First-principles data

DFT-PBE gives Sc₄AlN₅ in I4/mmm (P = 5 GPa) a unit-cell edge length a of 3.128 Å, a c-axis lattice parameter of 21.92 Å, a D_calc of 4.286 g/cm3, a mean nearest-neighbor separation of 2.135 Å, a distance from nitrogen to the closest atom in its first coordination shell of 2.064 Å and a d_max from N to its first coordination shell of 2.288 Å. PBE+D3(BJ) gives HfAsI in P3m1 (+1% isotropic strain within the (0001) plane) a unit-cell edge length a of 3.893 Å, a c-axis lattice parameter of 6.332 Å, a D_calc of 7.598 g/cm3, a mean nearest-neighbor separation of 2.742 Å, a distance from arsenic to the closest atom in its first coordination shell of 2.603 Å and a d_max from As to its first coordination shell of 2.603 Å. DFT-PBE predicts that Sn₂CSi in P3m1 (+1.2% [0001] uniaxial strain) has a unit-cell edge length a of 3.901 Å, a c-axis lattice parameter of 6.679 Å, a D_calc of 5.236 g/cm3, a mean nearest-neighbor separation of 2.335 Å, a distance from silicon to the closest atom in its first coordination shell of 2.522 Å and a d_max from Si to its first coordination shell of 2.654 Å. In the lab, BaSnP2O8 (C2/m) shows a = 8.214, b = 5.246, c = 7.894 Å (single crystal, single-crystal X-ray diffraction, on the paper's own axes). In the lab, unstrained BaSnP2O8 (C2/m) shows a density of 4.369 g/cm³ (single crystal, 298 K, X-ray density, single-crystal X-ray diffraction). DFT-PBEsol predicts that yavapaiite-type BaSnP₂O₈ (+0.8% [001] uniaxial strain) has a unit-cell edge length a of 8.194 Å, a lattice constant b of 5.250 Å, a c-axis lattice parameter of 7.940 Å, a D_calc of 4.349 g/cm3, a mean nearest-neighbor separation of 1.682 Å and a distance from tin to the closest atom in its first coordination shell of 2.010 Å. DFT-PBE gives CSi3 in P3m1 (-0.5% uniaxial strain along [0001]) a unit-cell edge length a of 3.416 Å, a c-axis lattice parameter of 5.872 Å, a D_calc of 2.694 g/cm3, a mean nearest-neighbor separation of 2.031 Å, a distance from silicon to the closest atom in its first coordination shell of 1.921 Å and a d_max from Si to its first coordination shell of 2.352 Å. DFT-r2SCAN gives ZrTiInC in P6̄m2 a unit-cell edge length a of 3.253 Å, a c-axis lattice parameter of 14.62 Å, a D_calc of 6.591 g/cm3 and a mean nearest-neighbor separation of 2.425 Å. DFT-PBE predicts that FeCoSi₄ in Cmce has a unit-cell edge length a of 10.12 Å, a lattice constant b of 7.753 Å and a c-axis lattice parameter of 7.799 Å. DFT-PBE predicts that Y₄VGa₁₂ in Im3̄m has a unit-cell edge length a of 8.660 Å. PBE+D3(BJ) gives WMoS₂Se₂ in Pm a unit-cell edge length a of 5.576 Å, a lattice constant b of 3.219 Å, a c-axis lattice parameter of 6.431 Å, a D_calc of 7.542 g/cm3, a mean nearest-neighbor separation of 2.445 Å and a conventional-cell β of 106.8 °. DFT-PBE predicts that AlGaN₂ in P3m1 (-1.5% [11̄00] uniaxial strain) has a unit-cell edge length a of 3.141 Å, a c-axis lattice parameter of 5.155 Å, a D_calc of 4.657 g/cm3, a mean nearest-neighbor separation of 1.916 Å, a distance from nitrogen to the closest atom in its first coordination shell of 1.907 Å and a d_max from N to its first coordination shell of 1.981 Å. DFT-PBEsol gives BaSrHf₂O₆ in P4/mmm a unit-cell edge length a of 5.835 Å, a c-axis lattice parameter of 4.124 Å, a D_calc of 8.018 g/cm3 and a mean nearest-neighbor separation of 2.232 Å. r2SCAN+D3(BJ) gives PCl3 in R-3 (at 1 GPa) a unit-cell edge length a of 5.958 Å, a D_calc of 2.179 g/cm3, a mean nearest-neighbor separation of 2.052 Å and an average distance from the P site to its 3 nearest neighbors of 2.052 Å.